Calculated properties

| Compound | Space group | Case | Method | Remark | Result | lab value |
|---|---|---|---|---|---|---|
| B11 ZrAg | P4/nmm | -1% biaxial strain in the (100) plane | LDA | - | atomic volume 19 Å³ per atom | unstrained ZrAg (P4/nmm): volume = 19.85 Å³/atom (diffraction) |
| baddeleyite-type HfO$_2$ | - | -1% biaxial strain in the (100) plane | PBEsol | - | CBM effective mass 1.36 m_e | - |
| Zn2NBr | - | sheet, +2% biaxial strain in its plane | PBEsol+SOC | - | E$_{vac}$ − E$_{VBM}$ 4.5 eV | - |
| Li3Fe3NbO8 | R-3m | +1.5% uniaxial strain along [0001] | PBE | doubtful | average DOS within approximately ±0.4 eV of the Fermi level 0.327 states/eV per atom; spin polarization near the Fermi level -75.98 % | - |
| tetragonal Cu$_2$CN$_2$ | I4/mmm | -0.75% biaxial strain in the (100) plane | WC | - | E(ε) − E(0) 0.868 meV atom⁻¹; ⟨σ$_∥$⟩ (tension positive) -1.300 GPa | - |
| tetragonal BaSrIrO$_4$ | I4mm | - | LAK | doubtful: it includes the strain energy of another functional's geometry | formation energy from the elements -2.2 eV/atom | - |
| rhombohedral MgZnO$_2$ | R$\bar{3}$m | +1% uniaxial strain along [0001] | MACE-MPA-0 (machine-learned potential) | - | atomic volume 10 Å³ per atom | - |
| tetragonal NaInRe$_2$O$_8$ | I$\bar{4}$ | - | PBEsol | - | B$_0$ 22 GPa | - |
| antiperovskite La$_3$AlC | - | - | PET-MAD-S 1.6 (machine-learned potential) | - | atomic volume 28 Å³ per atom | - |
| monoclinic ScAlGa$_2$O$_6$ | Cm | - | PBE | - | calculated minimum vertical band gap 3.123 eV | - |
| BAlAsSb | R3m | - | LDA | without LO-TO splitting | highest-frequency Γ mode without LO–TO splitting 562 cm^-1 | - |
| TiO$_2$-II | Pbcn | -1.5% biaxial strain in the (001) plane, other dimensions held | PBEsol | - | E(ε) − E(0) 7.788 meV atom⁻¹; ⟨σ$_∥$⟩ (tension positive) -7.956 GPa | - |
| monoclinic Sn$_4$S$_5$Se$_3$ | Cm | - | MACE-MPA-0+D3(BJ) (machine-learned potential) | - | lowest q = 0 optical phonon frequency ν$_{opt}$ (minus sign if imaginary) 28.38 cm^-1 | - |
| monoclinic InGa$_3$Se$_4$ | Cm | +1.5% uniaxial strain along [100] | PET-OMAD-S+D3(BJ) (machine-learned potential) | - | atomic volume 24 Å³ per atom | - |
| triclinic Li$_2$CuW$_2$O$_8$ | P$\bar{1}$ | -3% uniaxial strain along [100] | PBE | - | first-shell Li bond distance (max.) 2.225 Å; avg. transverse strain ε$_T$ 0.457 % | - |
| HfV3Si4 | Pm | - | PBEsol | - | average DOS within approximately ±0.2 eV of the Fermi level 0.765 states/eV per atom | - |